Computed values

NaCd$_{3}$ (space group No. 225), v$_{\mathrm{Na}}^{0}$ center, 32-atom cell / PBE / mean outward shift of the defect site's first shell of neighbours: -0.329 Å / largest shift of a host atom: 0.329 Å
(100) CoPtGeSi surface (space group No. 31), 8.7 Å film / optB86b-vdW / density of states within about 0.2 eV of the Fermi level: 0.580 states/eV per atom
BiSb$_{3}$Se$_{2}$Te$_{4}$ (space group No. 8), v$_{\mathrm{Te}}^{0}$ center (site 4 of 4), 30-atom cell / r2SCAN+rVV10 / calculated widest gap near the Fermi level: 0.252 eV / calculated gap between filled and empty levels: 0.252 eV
Cs$_{2}$TeCl$_{6}$ (cesium tellurium chloride) (space group No. 225), Mo$_{\mathrm{Te}}$ center, 1 in 4 / LDA / lattice constant a: 10.04 Å / mean distance from the doped site to its 6 nearest neighbours: 2.360 Å / change in volume per atom: -1.448 %
Zr2CN (space group R-3m), neutral N vacancy, 28-atom cell / PBE / density of states within about 0.4 eV of the Fermi level: 0.238 states/eV per atom
PbTi$_{3}$O$_{8}$ (space group No. 65), v$_{\mathrm{O}}^{0}$ center (next to 1 O, 1 Pb and 2 Ti), 24-atom cell, from the pure elements / WC / defect formation energy: 0.97 eV
(11$\bar{2}$0) Cu$_{2}$InScO$_{4}$ surface (space group No. 164), 5.0 Å film / PBE / ionization potential: 4.41 eV
B19 TiPt (space group No. 51), Co$_{\mathrm{Pt}}$ center, 1 in 16 / MACE-MPA-0 (machine-learned potential) / substitution energy: 1.24 eV
Sr$_{2}$MgH$_{6}$ (space group No. 164) / r2SCAN+D4 / calculated band gap: 3.30 eV
TiO$_{2}$ (titanium dioxide) (space group No. 62), (010)-oriented surface, 7.4 Å film / LDA / ionization potential: 8.04 eV [experimental value: TiO2 (anatase, I41/amd): ionisation energy 7.3 eV (valence band maximum relative to vacuum)]
rock-salt ZnO (space group Fm-3m), (001) surface, 17.1 Å film / HSE06@PBE / calculated smallest direct gap: 3.756 eV [experimental value: bulk ZnO (P63mc): band gap 3.4 eV (298 K)]
HfWN$_{2}$ (space group No. 174) / r2SCAN / density of states within about 0.4 eV of the Fermi level: 0.150 states/eV per atom
Al3Ni (space group Pm-3m), (111) surface, 11.1 Å film / PBEsol / work function: 4.15 eV
low quartz (silica), (0001)-oriented surface, 5.5 Å film / r2SCAN+rVV10 / calculated smallest direct gap: 3.974 eV [experimental value: bulk SiO2 (P42/mnm): optical gap 8.75 eV (single crystal, 290 K, optical absorption threshold)]
NbPt$_{2}$Si$_{3}$ (space group No. 26), Ti$_{\mathrm{Nb}}$ center, 1 in 4 / PBEsol / substitution energy: 0.09 eV
(111) bcc niobium surface, 6.6 Å film / LDA / surface energy: 2.75 J/m² [experimental value: Nb (Im-3m): mean surface energy 2.1 J/m² (high temperature, printed temperature unit doubtful)]
WMoTe$_{4}$ (space group No. 8) / LDA (remark: doubtful: it includes the strain energy of another functional's geometry) / energy of formation: -0.17 eV per atom
(001) Ta$_{6}$Mo surface (space group No. 12), 7.2 Å film / PET-OMAD-S (machine-learned potential) / surface energy: 2.95 J/m²
TiNbCu$_{4}$ (space group No. 38) / PET-OMAD-S (machine-learned potential) (remark: without LO-TO splitting) / top optical phonon: 261 cm⁻¹
AlSi5Ge6 (space group Cm), middle pair / PBE / shortest distance between the two Al atoms: 3.752 Å
In2Ga4Se3S3 (space group Cm), Si substituting for Ga (next to 1 In, 2 S and 1 Se), 12.5% Si / PBEsol+D3(BJ) / calculated widest gap near the Fermi level: 0.603 eV / calculated gap between filled and empty levels: 0.000 eV
TiHfCN (space group R3m), neutral C vacancy (next to 6 Ti), 32-atom cell, from the pure elements / PET-OMat-S (machine-learned potential) / defect formation energy: 1.19 eV
Ga4 S2 Se1 Te1, two-dimensional crystal / r2SCAN (remark: doubtful) / ionization potential: 5.81 eV
In$_{4}$P$_{2}$AsSb (space group No. 25), As$_{\mathrm{In}}^{0}$ center (next to 2 P and 2 Sb), 32-atom cell / PBEsol / mean outward shift of the defect site's first shell of neighbours: -0.042 Å / largest shift of a host atom: 0.148 Å
LaY$_{3}$Se$_{4}$ (space group No. 221), Sr$_{\mathrm{La}}$ center, 1 in 4 / LDA / density of states within about 0.4 eV of the Fermi level: 0.501 states/eV per atom
(001) fcc zirconium surface, 11.2 Å film / WC / density of states within about 0.2 eV of the Fermi level: 1.838 states/eV per atom
Si$_{2}$COS (space group No. 9) / SevenNet-l3i5 (machine-learned potential) / shear modulus (Hill average): 41.77 GPa / Young's modulus (Hill average): 100.0 GPa / Poisson's ratio (Hill average): 0.197 / longitudinal speed of sound in a polycrystal: 6.864 km/s / transverse speed of sound in a polycrystal: 4.216 km/s / elastic Debye temperature: 544.9 K
Ti2SiGe (space group C2/m), As substituting for Si, 25% As / r2SCAN / density of states within about 0.4 eV of the Fermi level: 0.523 states/eV per atom
Lu$_{2}$CaS$_{4}$ (space group No. 141), In$_{\mathrm{Ca}}$ center, 1 in 4 / PBE (remark: doubtful) / net spin moment of the cell: 0.108 μB / largest spin moment on one atom: 0.029 μB
(110) chalcopyrite copper aluminum ditelluride surface, 4.2 Å film / PBEsol / surface energy: 0.36 J/m²
NbWS$_{4}$ (space group No. 6), freestanding sheet, 1 layer / PBE+D3(BJ) / mean distance to the nearest neighbour: 2.422 Å / height between the outermost atoms: 3.160 Å / lattice constant a: 3.241 Å / lattice constant b: 5.626 Å
(11$\bar{2}$0) Ba$_{2}$Ag$_{2}$CS surface (space group No. 187), 4.3 Å film / PBEsol / density of states within about 0.2 eV of the Fermi level: 0.712 states/eV per atom